Simulation summary

* monoclinic NbW3S4Se4 in Cm: DFT-PBE (remark: doubtful: it includes the strain energy of another functional's geometry) mixing energy relative to WSSe and NbSSe in the Cm structure 6.765 meV per atom
* rhombohedral Cd2Zn3S5 in R3m, (11-20) surface plane, thickness t = 7.8 Å: PBEsol+D3(BJ) E_surf 0.71 J m-2
* sodium iron arsenide, (100) slab, ~8 Å thick, indexed on the ordered crystal's axes, outermost As replaced by Ga: DFT-PBE work function φ 3.33 eV
* rhombohedral TiGaCl6 in R3: DFT-r2SCAN net magnetization 0.12 μ_B/atom
* orthorhombic zirconium dioxide in Pca2_1, (100) surface plane, thickness t = 5.2 Å: rigid-ion Morse (force field) E_surf 2.42 J m-2 [measured: ZrO2 (monoclinic, P21/c): mean surface energy = 1.9 J/m² (surface enthalpy, derived from experimental data)]
* hexagonal Hf5Zr in P-6m2: DFT-PBEsol lowest zone-center optical phonon frequency (negative if imaginary) 35.64 cm-1
* chalcopyrite LGSe, (110) surface plane, thickness t = 8.3 Å: DFT-r2SCAN E_surf 0.46 J m-2
* CoSb3 in Im-3, neutral Sb-on-Co antisite, 32-atom cell: DFT-PBE calculated electronic gap between occupied and empty levels 0.000 eV
* tetragonal Ga3AsSb2 in I-4m2, (100) surface plane, thickness t = 10.6 Å: DFT-PBEsol ionization energy 4.53 eV
* CaSO4 in F-43m: WC calculated smallest direct gap 5.202 eV
* rhombohedral ScAlN2 in R-3m: DFT-PBEsol length of lattice vector a 3.033 Å, c-axis length 14.70 Å
* monoclinic HfVSe4 in P2_1/c, (001) surface plane, thickness t = 6.0 Å: DFT-r2SCAN work function φ 5.31 eV
* RuCuAl4 in R-3m, (11-20) surface, 6.1 Å film: vdW-DF2 (remark: doubtful: it includes the strain energy of another functional's geometry) E_surf 1.22 J m-2
* cubic rhenium trioxide, V_Re^{×}, 32-site supercell, μ_Re at the Re-rich limit: DFT-PBE formation energy 11.43 eV
* Fe6Sn3SiGe2 in P3m1: RPBE (remark: doubtful: it includes the strain energy of another functional's geometry) E_f 0.08 eV/atom
* monoclinic CoPt in C2/m, (001) surface plane, thickness t = 8.8 Å: DFT-PBEsol mean NN distance 2.530 Å, distance between the top and bottom atomic planes of the slab 7.354 Å, minimum interatomic distance 2.515 Å
* hexagonal gallium(II) telluride in P6_3/mmc, two-dimensional crystal, 4L: PBE+D3(BJ) ionization energy 4.61 eV [measured: GaTe (C2/m): ionisation energy = 4.95 eV]
* demicheleite-(Br) (bismuth sulfide bromide), Te_Br, doped with 25% tellurium: r2SCAN+D4 total magnetization of the cell 1 Bohr magnetons, highest spin moment of any atom 0.445 Bohr magnetons
* As2Se3 in P21/c, sheet, 2 layers: SevenNet-0+D3(BJ) (machine-learned potential) cleaving energy 0.45 J m-2
* monoclinic Cu4Cd2Sn2Te7S in Cm: PET-OMAD-S (machine-learned potential) polycrystalline transverse sound velocity 1.709 km/s, Debye temperature from elastic wave velocities 187.5 K
* Cr2BrCl5, two-dimensional crystal: SevenNet-l3i5 (machine-learned potential) E_f -1.14 eV/atom
* rhombohedral Si9C in R3m, V_Si^{×} (site 6 of 9), cell size N_atoms = 40: DFT-PBEsol mean outward NN displacement Δr around the defect -0.359 Å, maximum change in position of a host atom 0.917 Å
* trigonal Au3Mg2Zn in P-3m1: DFT-PBEsol in-plane ρλ product 9.433 10⁻¹⁶ Ω m², c-axis resistivity–mean free path product 9.264 10⁻¹⁶ Ω m², mixing energy relative to AuZn and AuMg in the Pm-3m structure -3.960 meV per atom
* monoclinic SnSSe in C2/m, two-dimensional crystal, 1 layer thick: DFT-HSE06 calculated band gap 1.68 eV [measured: SnSSe (alloy, P-3m1): band gap = 1.59 eV (nanostructure, diffuse reflectance)]